Compound  Symmetry  Case  expt.  Method  Remark  Mean atomic volume [Å³ per atom]
tetragonal Pb4CdSe2Te3  I4mm, no. 107  -  -  PBEsol  -  30.2
RuAlC  P21/m  -  -  r²SCAN  -  12.2
trigonal HgO  P3_221, no. 154  +1.5% biaxial strain in the (10-10) plane  unstrained HgO (Imm2): volume 16.13 Å³/atom (diffraction)  r2SCAN+D3(BJ)  -  16.5
trigonal GePb11  P31m, no. 157  -  -  r²SCAN  -  40.1
C10H12P2O4  P-1  at 1 GPa  -  rVV10  -  9.8
tetragonal Ba3LaAg4  P4/mmm, no. 123  -  -  r²SCAN  -  32.2
monoclinic Rb6GaBAs4  C2, no. 5  -  -  HSE06  -  38.7
trigonal InGeP  P3m1, no. 156  -  -  SG4  -  24.4
Hf2TaS2Se4  P3m1  -0.8% uniaxial strain along [0001]  -  r2SCAN+rVV10  -  23.0
trigonal Ag2ReF6  P-3m1, no. 164  -  -  PBEsol  -  13.0
monoclinic Y2OS2  P2_1/c, no. 14  -  volume 19.20 Å³/atom (293 K, diffraction)  SevenNet-0 (machine-learned potential)  -  19.6
tetragonal NaGaTe2  P-4m2, no. 115  -0.5% biaxial strain in the (001) plane  -  vdW-DF-C09  -  33.9
hexagonal BaRh3Zn2  P6/mmm, no. 191  -3.6% biaxial strain in the (0001) plane  -  PET-OMat-S (machine-learned potential)  -  17.8
monoclinic Br  C2/m, no. 12  -  Br (Cmce): volume 32.57 Å³/atom (123 K, diffraction)  vdW-DF3-opt1  -  30.7
tetragonal Pb2TiO3F2  P4/nmm, no. 129  -  -  r²SCAN  -  14.3
trigonal Sr2CdZnO2S2  P3m1, no. 156  -  -  LDA  -  19.4
tetragonal TiSiC2  P-4m2, no. 115  -  -  PBEsol  -  11.6
orthorhombic LaNi3PtIn6  Amm2, no. 38  -  -  r2SCAN+rVV10  -  19.1
tetragonal TaPt2Ni  I4/mmm, no. 139  +3% uniaxial strain along [001]  -  r²SCAN  -  14.7
orthorhombic Ga2Sn4BiAs  Aem2, no. 39  -  -  r²SCAN  -  31.5
trigonal Mg6SSeTe4  P3m1, no. 156  -  -  PBEsol  -  30.1
antifluorite K2O  -  -  volume 22.22 Å³/atom (diffraction)  HSE06  -  21.8
trigonal MgMnTeO6  P312, no. 149  at 2 GPa  -  PBEsol  not the ground state  10.6
Fe2P-type Pd2Si  -  -  volume 13.94 Å³/atom (diffraction)  r²SCAN  -  14.1
tetragonal LiBiOSe  P4/nmm, no. 129  -  -  PBEsol  -  17.4
LiUFe4As4  Cmmm  -  -  PBEsol  -  14.8
orthorhombic SnZrO3  Amm2, no. 38  -0.5% biaxial strain in the (010) plane  -  PET-OMat-S (machine-learned potential)  -  14.8
HfSiC2  P63mc  -  -  PET-OMat-S (machine-learned potential)  -  13.4
BaGe3O4  P-62c  +0.8% biaxial strain in the (10-10) plane  -  r²SCAN  -  17.1
cubic CuAl5Se8  F-43m, no. 216  -  -  PBEsol  -  20.7
trigonal Fe3Al2Ga  P-3m1, no. 164  -  -  LDA  -  11.2
trigonal PtSbSe  P3m1, no. 156  -  -  PET-OMAD-S (machine-learned potential)  -  21.6